DFT results

Al2 Mg1 Te4 (P3m1, #156), pH: 7; a Pourbaix diagram; ΔG_pbx (pH 7, 1.23 V) 4.63 eV/atom; atomic fraction lost to dissolution or gas evolution at pH 7 and 1.23 V (excluding O and H) 71 %; Pilling–Bedworth ratio for the O-containing solids formed at pH 7 and 1.23 V 0.4
Cu1 Li1 O2 (C2/m, #12), pH: 7; a Pourbaix diagram (r²SCAN+rVV10, with tabulated energies of ions and oxides); ΔG_pbx (pH 7, 1.23 V) 0.21 eV/atom; atomic fraction lost to dissolution or gas evolution at pH 7 and 1.23 V (excluding O and H) 50 %; Pilling–Bedworth ratio for the O-containing solids formed at pH 7 and 1.23 V 0.6